First-principles data

Within r2SCAN, antiperovskite Mn3RhN [Pm-3m] is found to have a formation enthalpy of -0.51 eV per atom.
tetragonal Li2TiSiO5 [P4/nmm] was studied in HSE06, where its calculated bandgap energy equals 5.25 eV.
Within r2SCAN, cubic SrTiF6 [Fm-3m] is found to have a calculated minimum vertical gap between the valence and conduction bands of 5.49 eV.
cubic KMgCl3 [Pm-3m] was studied in r2SCAN0, where its magnetic moment equals 0.00 μB per atom.
Within r2SCAN, MgZnSe2 [I-42d] is found to have a formation enthalpy of -1.15 eV per atom.
monoclinic CuSe2Cl [P21] was studied in r2SCAN+rVV10, where its crystallographic density D_x equals 4.37 g/cc and its cohesive energy equals 3.07 eV per atom.
cubic TlPb3Se4 [Pm-3m] was studied in r2SCAN, where its formation enthalpy equals -0.58 eV per atom.
hexagonal Lu2Ru3Cd [P63/mmc] was studied in r2SCAN, where its calculated bandgap energy equals 0.00 eV.
cubic FeBe2 [Fd-3m] was studied in r2SCAN, where its V/N equals 8.7 Å³/atom. In the lab, FeBe2 (P63/mmc) shows a volume of 8.84 Å³/atom (diffraction).
CsFe(CO3)2 [I-42d] was studied in r2SCAN, where its largest atomic magnetic moment equals 3.84 μB, its spontaneous magnetization equals 0.00 T and its energetic preference for ferromagnetism over the lowest-lying alternative ordering equals -65 meV per magnetic atom.
Within r2SCAN, tetragonal CsBi2O5F [I41md] is found to have a V/N of 18.0 Å³/atom.
tetragonal YRhSi [P4/nmm] was studied in r2SCAN, where its crystallographic density D_x equals 6.48 g/cc, its energy relative to competing phases equals 43 meV/atom, its cohesive energy equals 5.81 eV per atom and its density of states at the Fermi level equals 0.42 per eV per atom.
Within PBE, CdI2-type FeBr2 [P-3m1] is found to have a formation enthalpy of -0.43 eV per atom. Experiment gives it a formation enthalpy of -248.95 kJ/mol, or -0.86006 eV/atom (298.15 K).
orthorhombic TaO2Cl [Cmmm] was studied in r2SCAN+rVV10, where its G-modulus equals 24 GPa and its Young's modulus equals 62 GPa.
monoclinic Na2CaFe2O5 [C2] was studied in r2SCAN+U, where its crystallographic density D_x equals 4.15 g/cc.
CoO2 [P-3m1] was studied in PBE, where its V/N equals 12.0 Å³/atom. In the lab, CoO2 (Cm) shows a volume of 10.12 Å³/atom (diffraction).
Within r2SCAN, tetragonal Fe3CuBe2Si2 [P-4m2] is found to have a G-modulus of 103 GPa and a Young's modulus of 258 GPa.
Within r2SCAN+U, orthorhombic NaCdCrF5 [Pmmm] is found to have a V/N of 18.1 Å³/atom.
monoclinic Li2CoSnO4 [P2/m] was studied in r2SCAN+U, where its largest atomic magnetic moment equals 2.61 μB, its spontaneous magnetization equals 0.00 T and its energetic preference for ferromagnetism over the lowest-lying alternative ordering equals -3 meV per magnetic atom.
Na4BaO3 [I-4m2] was studied in r2SCAN, where its magnetic moment equals 0.00 μB per atom.
Within PBE, tetragonal OsIn2Ga [P42/mnm] is found to have a crystallographic density D_x of 9.34 g/cc, an energy relative to competing phases of 22 meV/atom and a cohesive energy of 3.98 eV per atom.
Within r2SCAN+U+rVV10, Mn2O3(OH) [P21] is found to have a transport spin polarization for the optimal current direction of 0.0 %, a largest altermagnetic band splitting of 0.00 eV, a mean altermagnetic band splitting of 0.000 eV and an energy by which the lowest altermagnetic ordering is favored over its best non-AM competitor of -83.5 meV per magnetic atom.
AgI [P3m1] was studied in DD-r2SCANH with spin-orbit coupling, where its calculated bandgap energy equals 1.84 eV. As measured, AgI (phase not stated) has a band gap of 2.8 eV (direct).
Within r2SCAN, tetragonal NaTiSb [P4/nmm] is found to have a largest atomic magnetic moment of 1.35 μB, a spontaneous magnetization of 0.00 T, a Fermi-level spin polarization magnitude of 0.0 % and an energetic preference for ferromagnetism over the lowest-lying alternative ordering of -6 meV per magnetic atom.